Calculated properties

According to HSE06, (NO)F·3HF (R3, #146) has a calculated energy band gap of 5.53 eV.
According to HSE06, paraelectric lithium tantalate has a calculated energy band gap of 4.84 eV. When LiTaO3 (R3c) is measured, the optical gap is 4.64 eV (single crystal, optical absorption).
According to HSE06, ZnSeO3 (Pnma) has a calculated energy band gap of 5.18 eV.
According to HSE06, BaZn₃GeN₄ (Cm, #8) has a calculated energy band gap of 2.12 eV.